Calculated properties

| compound | symmetry | system | method | remark | ω_max(Γ) [cm-1] | lab value |
|---|---|---|---|---|---|---|
| Li₂Cu₄BiAsO₈ | P4mm, no. 99 | - | SevenNet-0 (machine-learned potential) | without LO-TO splitting | 503 | - |
| MgZnGe2O6 | R3 | - | SevenNet-0 (machine-learned potential) | without LO-TO splitting | 663 | - |
| Pb₃TiF₁₀ | Pmmm, no. 47 | - | PET-MAD-S 1.6 (machine-learned potential) | without LO-TO splitting | 515 | - |
| HfZrS₂Se₂ | C2, no. 5 | - | PBEsol | without LO-TO splitting | 376 | - |
| TaGe2 | I4/mmm | - | r2SCAN | doubtful: differences from other cells or methods may come from unequal k-meshes, smearings or other settings; without LO-TO splitting | 227 | - |
| Ir₃Pd | Pm-3m, no. 221 | - | PET-OMat-S (machine-learned potential) | without LO-TO splitting | 201 | - |
| Ge₉Si | R3m, no. 160 | - | PBEsol | without LO-TO splitting | 388 | - |
| Zn3S2Se | I-4m2 | -1.5% biaxial strain in the (001) plane | PBEsol | without LO-TO splitting | 329 | - |
| CaMgH₄ | P2₁/m, no. 11 | biaxial ε_∥ = -1.5%, (010) plane | PET-OMat-S (machine-learned potential) | without LO-TO splitting | 1377 | - |
| MgBa6Sc | P-6m2 | - | PET-MAD-S 1.6 (machine-learned potential) | without LO-TO splitting | 116 | - |
| 2H delafossite CuGaO₂ | - | (0001) plane strained biaxially by +2%, remaining dimensions unchanged | r2SCAN | without LO-TO splitting | 740 | unstrained CuGaO2 (rhombohedral delafossite, R-3m): highest zone-centre phonon = 729 cm⁻¹ (Raman spectroscopy) |
| Cd₂AsCl | P3m1, no. 156 | +1% axial strain in the [0001] direction | PW91 | without LO-TO splitting | 204 | - |
| Zn₂PCl | P-4m2, no. 115 | - | PBE | without LO-TO splitting | 351 | - |
| CaCNAs | R3m, no. 160 | - | PBEsol | without LO-TO splitting | 1790 | - |
| rhombohedral MoS₂ | - | under 2 GPa pressure | LDA | without LO-TO splitting | 474 | MoS2 (P63/mmc) at ambient pressure: highest zone-centre phonon = 470 cm⁻¹ (300 K, infrared reflectivity) |
| Si₂CO₆ | C222, no. 21 | - | SevenNet-l3i5 (machine-learned potential) | without LO-TO splitting | 1220 | - |
| AlAsO4 | I-4 | - | PBEsol | without LO-TO splitting | 949 | - |
| Mg₂SnSiO₆ | R3, no. 146 | - | rigid-ion Morse (force field) | without LO-TO splitting | 830 | - |
| MgLi₂ | Fd-3m, no. 227 | biaxial ε_∥ = -1%, (001) plane | LDA | without LO-TO splitting | 554 | - |
| ZrO2 | Fm-3m | on the lattice of CeO2 | PBE | without LO-TO splitting | 389 | unstrained ZrO2 (monoclinic, P21/c): highest zone-centre phonon = 757 cm⁻¹ (highest Raman-active mode, Raman spectroscopy) |
| BaSrTi2O6 | P4/mmm | -0.75% uniaxial strain along [001] | rigid-ion Morse (force field) | without LO-TO splitting | 698 | - |
| CuO | P4₂/mmc, no. 131 | biaxial ε_∥ = -0.75%, (001) plane | PET-OMAD-S (machine-learned potential) | without LO-TO splitting | 524 | unstrained CuO (monoclinic tenorite, C2/c): highest zone-centre phonon = 633.5 cm⁻¹ (powder, in situ Raman) |
| BiCuSeO | P4/nmm, no. 129 | under 5 GPa pressure | PBEsol | without LO-TO splitting | 438 | - |
| MoSSe | - | 2D sheet | PBE | without LO-TO splitting | 417 | - |